First-principles data

[HSE06] half-Heusler SnPtZr: computed least direct gap = 2.15 eV, computed band gap with spin-orbit coupling = 1.18 eV
[r2SCAN] Al₂Ba₃O₅F₂ [I4/mmm]: shear modulus = 54 GPa, Young's modulus = 138 GPa
[the RPA on the volume (on r2SCAN's orbitals)] Mg3Si2O5(OH)4 [P31m]: volume by the RPA = 10.06 Å³ per atom; vs measured: volume 9.95 Å³/atom (diffraction)
[r2SCAN with spin-orbit coupling in second variation] Fe11Co5 [P4/mmm]: orbital moment of the most magnetic atom in r2SCAN = 0.042 μB
[r2SCAN] AlKRb₂O₃ [Cmme]: density = 3.74 g/cm³, energy above competing phases = 16 meV/atom, cohesive energy = 4.18 eV/atom
[r2SCAN+rVV10] InAgI₄ [I4̄], (2 1 3)-oriented surface: surface energy = 0.21 J/m2
[r2SCAN] InGd₃O₆ [R3̄]: volume = 15.1 Å³/atom
[r2SCAN] L12 In₃Y, no spin: density = 7.33 g/cm³, cohesive energy = 3.36 eV/atom, states at Fermi level = 0.489 per eV per atom
[PBEsol+DMFT at 600 K with U = 2.3 eV, J = 0.7 eV and a fixed double counting] L10 PtCr [P4/mmm], u: 2.3, j: 0.7, double counting: fixed, bands: pbesol, kelvin: 600: magnetic ions' share of the states at the poorer edge of the gap by DMFT, taken as 0 if there is no gap or a wide band sets it = 0.00 %
[PBEsol+DMFT at 600 K with a fixed double counting] full-Heusler SnMnCo₂, double counting: fixed, bands: pbesol, kelvin: 600: magnetic ions' share of the states at the poorer edge of the gap by DMFT, taken as 0 if there is no gap or a wide band sets it = 0.00 %, mean lasting moment of the Mn atoms by DMFT = 3.51 μB
[HSE06] VO(SeO3) [P21/c]: computed least direct gap = 3.50 eV
[r2SCAN] Fe4Ni [Fmmm], (001) surface: surface energy = 2.41 J/m2
[r2SCAN] Bi₂LaO₄Br [P2₁/c]: energy of formation = -2.12 eV/atom
[r2SCAN] Fe₃Ta₂Ge [P6₃/mmc]: bulk modulus = 191 GPa
[r2SCAN] GaAlP₂O₈ [P3₁21]: volume = 12.9 Å³/atom
[PBE0] MoLa₂O₆ [I4̄2m]: energy of formation = -2.96 eV/atom
[r2SCAN] ZnMn₆GeN₂ [P4/mmm]: density = 6.52 g/cm³, energy above competing phases = 6 meV/atom, cohesive energy = 3.81 eV/atom, states at Fermi level = 0.36 per eV per atom
[the RPA on the spins' coupling (on r2SCAN+U's orbitals)] NpRb₂O₄ [I4/mmm], u: 1.0 (remark: too small to rank the orders): lead of parallel spins by the RPA = 3 meV per magnetic atom
[revTPSS] Fe₄NbTi₅ [R3̄m]: volume = 13.4 Å³/atom
[r2SCAN] Cr₂HgS₄ [Fd3̄m]: computed least direct gap = 0.50 eV, computed band gap with spin-orbit coupling = 0.39 eV; vs measured: optical gap 1.4 eV (spinel, 298 K), optical gap 1.4 eV (optical absorption edge)
[HSE06 with independent particles] Ca₅B₃O₉F [Cm], wavelength: 589: absorption coefficient at 589 nm on HSE06's bands = 0 per μm, electronic permittivity by independent particles on HSE06's bands = 2.63, Abbe number on HSE06's bands = 66.3
[r2SCAN] LiCu2 [Fd-3m]: energy of formation = -0.04 eV/atom
[r2SCAN] orthorhombic perovskite ScYO₃: density = 4.93 g/cm³, energy above competing phases = 15 meV/atom, cohesive energy = 7.17 eV/atom; vs measured: density 4.931 g/cm³ (perovskite, from unit-cell volume)
[AFQMC on cohesion (against r2SCAN)] CdLiRbO₂ [C2/m]: correction by AFQMC to the cohesive energy = 0.00 eV per atom